Computed values

The (11-22) surface of LaGa2 (P6/mmm) was studied in r2SCAN meta-GGA, where its work function equals 3.58 eV.
Within r2SCAN meta-GGA, the (101) surface of BiAsO4 (I41/a) is found to have an ionization potential of 6.61 eV.
monoclinic silver bismuth sulfide (C2/c) was studied in r2SCAN meta-GGA, where its energy of formation equals -0.31 eV per atom. In the lab, AgBiS2 (phase not stated) shows a formation enthalpy of -118.6 kJ/mol (298 K, EMF).
Within rev-vdW-DF2, monoclinic B2 Be1 C1 N4 (Cm) is found to have an energy of formation of -0.90 eV per atom.
tetragonal Cu4 Mg1 Nb2 Te8 (P$\bar{4}$m2) was studied in perturbation theory (r2SCAN), where its electronic permittivity, as AMSET was given it equals 7.9.
Within r2SCAN meta-GGA, the (11-20) surface of IrO3 (R-3c) is found to have a work function of 6.79 eV.
CaTaN2 (R-3m) was studied in r2SCAN meta-GGA, where its energy of formation equals -1.43 eV per atom. When it is measured, the formation enthalpy is -643.7 kJ/mol, or -1.668 eV/atom (powder, high-temperature oxide melt drop solution calorimetry).
BeAl2SnO6 (Pnma) was studied in HSE06 hybrid DFT, where its calculated band gap equals 5.50 eV.
Within r2SCAN meta-GGA, tetragonal Ge2 H1 Mg1 Tb2 (P4/mbm) is found to have a resistivity at 300 K of 50.0 μΩ cm.
Within HSE06 hybrid DFT, tetragonal As1 In2 P1 (P$\bar{4}$m2) is found to have a net moment of 0.00 μB per atom.
Within r2SCAN meta-GGA, monoclinic B1 O19 Ta7 (Pm) is found to have an energy of formation of -3.00 eV per atom.
KNaRuOsO6 (R-3) was studied in r2SCAN+rVV10, where its density equals 5.80 g/cm³, its energy above competing phases equals 21 meV/atom and its cohesive energy equals 4.90 eV/atom.
Within r2SCAN meta-GGA, HfW2N4 (Pnnm) is found to have a bulk modulus of 280 GPa.
Within DFT-LDA, Lu2AgSi3 (Imm2) is found to have a bulk modulus of 114 GPa.
Within r2SCAN meta-GGA, an orthorhombic Al1 B8 Li1 Y2(120) slab (Amm2) is found to have a work function of 3.77 eV.
trigonal Au3 Rb3 Zn4 (P$\bar{3}$m1) (elements: Au and Zn) was studied in r2SCAN meta-GGA, where its energy of the cheapest swap of Au and Zn equals 0.42 eV.
Within HSE06 hybrid DFT, rhombohedral B2 Ca1 Hf1 O6 (R$\bar{3}$) is found to have a calculated band gap of 6.98 eV.
orthorhombic tungsten disilicide (C222) was studied in Boltzmann transport in two models of scattering (r2SCAN's bands fitted to HSE06's, with spin-orbit coupling), where its two-signed Seebeck coefficient at 600 K equals 71 μV/K.
CuBe4AlO6 (R-3m) (temperature: 300) was studied in HSE06 hybrid DFT, where its lattice thermal conductivity along c at 300 K by the Boltzmann equation in HSE06 equals 44.07 W/(m K).
GaVO4 (C2221) was studied in DD-RSH-CAM with spin-orbit coupling, where its calculated band gap equals 7.36 eV.
Within r2SCAN meta-GGA, trigonal Ag2 Au1 P6 Sn5 (P$\bar{3}$m1) is found to have an energy of formation of 0.05 eV per atom.
Within r2SCAN meta-GGA, hexagonal C2 Sc1 V1 (P$\bar{6}$m2) is found to have a net moment of 0.00 μB per atom.
cubic Ge3 P4 (P$\bar{4}$3m) was studied in HSE06 hybrid DFT, where its calculated least direct gap equals 0.82 eV, its density equals 3.99 g/cm³ and its energy above competing phases equals 54 meV/atom.
Within r2SCAN meta-GGA, orthorhombic Ba1 Mg1 O6 Te2 (Pnma) is found to have a bulk modulus of 27 GPa.